Computed values

Hf4CuZn [P4/mcc]
functional: GGA-PBEsol
density of states N(E) averaged over approximately EF ± 0.4 eV: 1.116 states/eV per atom

tetragonal Ba3O9Ta2Zr [#123], neutral vacancy on the barium sublattice (site 1 of 2), 30-atom simulation cell
functional: WC
density of states N(E) averaged over approximately EF ± 0.4 eV: 0.169 states/eV per atom

(110) tetragonal ordered Hf0.2Ti0.8C surface [#139], film 8.7 angstroms in thickness
functional: r²SCAN
avg. NN distance rNN: 2.129 angstrom
separation of the film's two opposite outermost atomic planes: 6.824 angstrom
shortest interatomic distance: 2.077 angstrom

orthorhombic AlLiO6Si2 [#21]
functional: r²SCAN
lattice constant a: 5.244 angstrom
b-axis length: 9.072 angstrom
unit-cell parameter c: 5.469 angstrom

ZrTi3V2Si6 [Pm]
functional: r²SCAN
lattice constant a: 4.217 angstrom
b-axis length: 3.851 angstrom
unit-cell parameter c: 10.65 angstrom

rhombohedral As3H4MnNS6 [#146], carbon at the nitrogen position, substituted fraction x = 1/4
functional: LDA
remark: doubtful: it includes the strain energy of another functional's geometry
ΔE_sub: 2.38 eV

KRhF6 [R-3m], (11-20) surface, 7.5 Å film
functional: GGA-PBEsol
electron work function: 7.86 eV

cubic BiO6SnSr2 [#225]
functional: r²SCAN
theoretical energy gap: 0.00 eV

tetragonal Ag2GeHgS4 [#82]
functional: LDA
electron band mass: 0.06 mₑ

orthorhombic BrI2KSr [#63], neutral potassium antisite on the strontium site, 30-site supercell, all Δμ = 0 relative to the elemental phases
functional: r²SCAN
formation enthalpy: 3.59 eV

zinc-blende HgS, bismuth at the sulfur position, substituted fraction x = 1/16
functional: r²SCAN
ΔE_sub: 1.89 eV

hcp Fe [P63/mmc], Pt substituting for Fe, 1 in 36
functional: r²SCAN
ΔE_sub: -18.12 eV

monoclinic Co2Se3Ti [#11], neutral vacancy on the titanium sublattice, 24-atom simulation cell
functional: PBEsol+DMFT
largest long-lived d-shell local moment in the paramagnetic state: 1.550 μ_B
instantaneous d-shell moment (maximum over sites): 1.868 μ_B

tetragonal O4Sn2Ti [#135]
functional: HSE
theoretical widest DOS gap near the Fermi level EF: 1.960 eV
theoretical E_LUMO − E_HOMO: 1.960 eV
experiment: band gap = 1.5 eV (powder, surface photovoltage spectroscopy)

tetragonal Mo4Ta2Ti5W [#139]
functional: r²SCAN
density: 9.936 g cm⁻³
avg. NN distance rNN: 2.738 angstrom
lattice constant a: 4.514 angstrom
unit-cell parameter c: 19.18 angstrom
mean bond length at the W site for 8-fold coordination: 2.802 angstrom
mean bond length at the Ti site for 8-fold coordination: 2.768 angstrom

orthorhombic F6PbSr2 [#71]
functional: r²SCAN
theoretical energy gap: 5.43 eV

Tl2RuCl2Br4 [C2/m]
functional: HSE
magnetic moment: 0.22 μB per atom

(100) orthorhombic ordered Cd0.6Zn0.4S surface [#44], film 7.9 angstroms in thickness
functional: HSE
E_surf: 0.40 J/m²

RhAs [Pnma], (100) surface, 8.4 Å film
functional: r²SCAN
avg. NN distance rNN: 2.418 angstrom
separation of the film's two opposite outermost atomic planes: 7.799 angstrom
shortest interatomic distance: 2.381 angstrom

YHo2Cs3Se6 [C2/m]
functional: PET-OMat-S+D3(BJ) (machine-learned potential)
remark: not the ground state
ΔHf: -1.77 eV/atom

monoclinic AgAl6Cu2Ni [#8], neutral vacancy on the aluminum sublattice (site 5 of 6), 30-site supercell, all Δμ = 0 relative to the elemental phases
functional: HSE
remark: doubtful: it includes the strain energy of another functional's geometry
formation enthalpy: 0.70 eV

cubic ordered Ba0.75Sr0.25Au [#229], neutral nitrogen in an interstitial position, 32-atom simulation cell
functional: GGA-PBEsol
density of states N(E) averaged over approximately EF ± 0.4 eV: 0.623 states/eV per atom

tetragonal CaPd12Sn3 [#123], gallium at the tin position (site 2 of 2), substituted fraction x = 1/6
functional: LDA
remark: doubtful: it includes the strain energy of another functional's geometry
ΔE_sub: 0.39 eV

monoclinic Cd4Mg4Se5Te3 [#6], indium at the magnesium position (site 2 of 4), substituted fraction x = 1/8
functional: GGA-PBEsol
remark: doubtful
M_tot per cell: 0.251 μ_B
maximum site-projected spin moment: 0.051 μ_B